Computed values

| crystal | symmetry | case | method | remark | result | measured |
|---|---|---|---|---|---|---|
| rhombohedral Mg₂IrZnO₆ | R3, #146 | - | GGA-PBEsol | - | atomic volume 10.5 Å³ per atom | - |
| orthorhombic Cu₂HgSiS₂Se₂ | Fmm2, #42 | - | HSE | - | computed min. direct gap 1.383 eV; hole effective mass (harmonic mean over directions) 0.388 mₑ | - |
| TaRhCoZn | F-43m | +3.6% biaxial strain in the (110) plane, other dimensions held | GGA-PBEsol | - | electronic DOS in a window of about ±0.2 eV centered on the Fermi energy 0.659 states/eV per atom; average Fermi velocity 2.627 10⁵ m/s; spin polarization near EF 30.60 %; maximum spin magnetic moment on a single atom 0.728 μ_B; MCA energy (positive for easy-axis anisotropy) -0.018 meV per atom; MAE density (easy axis if positive) -0.204 MJ/m³ | - |
| rhombohedral InSbS₂ | R3m, #160 | - | RPA@r2SCAN | - | formation enthalpy -0.34 eV atom⁻¹ | - |
| trigonal Mn₂GeI₆ | P-31m, #162 | - | PBEsol+DMFT | - | computed band gap 3.13 eV | - |
| tetragonal CsKCa₂Bi₂ | P4mm, #99 | - | TPSS | - | strong-absorption onset (α = 10 μm⁻¹) 1.921 eV; reflectance at 589 nm 34.83 %; n at 589 nm 3.716; extinction coefficient k at 589 nm 0.754; n at 193 nm 0.871; extinction coefficient k at 193 nm 1.038 | - |
| monoclinic Sc₂Nb₂Fe₂SiGe₃ | Cm, #8 | (100)-plane biaxial strain: +1.5% | GGA-PBEsol | - | electronic DOS in a window of about ±0.2 eV centered on the Fermi energy 0.721 states/eV per atom; E_strained − E_unstrained 5.675 meV per atom; average of the two in-plane principal stresses (tension taken as positive) 3.808 GPa | - |
| orthorhombic Sc₂TaFe | Imm2, #44 | - | GGA-PBEsol | - | transverse elastic wave velocity in the polycrystal 2.864 km s⁻¹; elastic-constant Debye temperature TD 364.4 K | - |
| cubic Al₂Ga₂PAs₃ | F-43m, #216 | - | BEEF-vdW | - | atomic volume 23.1 Å³ per atom | - |
| Ca2CrO4 | I4/mmm | spins alternating (001) planes | HSE | - | magnetic moment 0.00 μ_B/atom | - |
| beta-dimolybdenum nitride | - | - | MACE-MPA-0 (machine-learned potential) | - | atomic volume 12.3 Å³ per atom | volume 11.76 Å³/atom (diffraction) |
| orthorhombic Ir₂Co₃AgNi₂Al₈ | Amm2, #38 | cell parameters taken from Ir₂AgPt₃Ni₂Al₈ | r²SCAN | - | magnetic moment 0.25 μ_B/atom | - |
| tetragonal Ti₃Fe₂Pd | P4/mmm, #123 | - | EAM (force field) | - | atomic volume 14.9 Å³ per atom | - |
| tetragonal Mg₂SnSiN₄ | I-4, #82 | (001)-plane biaxial strain: -1.5% | GGA-PBEsol | - | E_strained − E_unstrained 2.617 meV per atom; average of the two in-plane principal stresses (tension taken as positive) -2.345 GPa | - |
| tetragonal LaW₂SiGeC | P4mm, #99 | cell parameters taken from LaCr₂SiGeC | PET-OMat-S (machine-learned potential) | - | G_VRH 122.0 GPa; Young's modulus E in the Hill approximation 316.7 GPa; C11 510.4 GPa; C12 136.8 GPa; C13 180.7 GPa; C33 355.4 GPa | - |
| CaScSeS | R3m | - | HSE | doubtful: it includes the strain energy of another functional's geometry | formation enthalpy -2.02 eV atom⁻¹ | - |